Simulation summary

r2SCAN meta-GGA gives the WZ AlAs(10-10) surface (6.9 Å slab) an E_vac − E_CBM of 3.71 eV. Measurements on AlAs (F-43m) find an electron affinity of 3.5 eV (approximate value). GGA-PBEsol gives Ni₃In₂Bi₂ (C2/m) an electronic density of states near the Fermi level (within about 0.2 eV) of 0.530 states/eV per atom. GGA-PBE predicts that the (110) surface of LuAu2In (Fm-3m) (7.4 Å film) has an average nearest-neighbor distance ⟨dNN⟩ of 2.978 Å, a film thickness measured between the outermost atomic centers of 5.376 Å and a min. internuclear distance of 2.938 Å. GGA-PBEsol gives a neutral Cs vacancy (VCs) in tetragonal CsHF₂ (I4/mcm) (32-site supercell, all Δμ = 0 relative to the elemental phases) (remark: doubtful: it includes the strain energy of another functional's geometry) a formation energy E_f of 6.50 eV. GGA-PBEsol gives Au a V/N of 16.9 Å³ per atom. Experiment gives it a volume of 16.88 Å³/atom (293 K, diffraction). GGA-PBE predicts that a Pb-on-Al substitution (PbAl) in rock-salt AlN (1 of 27 replaced) has a ΔE_sub of 9.83 eV. DFT-LDA gives Li₅TaO₅ (C2/m) a calculated width of the largest electronic gap close to EF of 3.614 eV and a calculated energy of the lowest unoccupied state relative to the highest occupied state of 3.614 eV. r2SCAN meta-GGA gives As substituting for Te (site 2 of 5) in a sheet of Mo4S3Te5 (20% As) (remark: doubtful) an electron work function of 5.09 eV.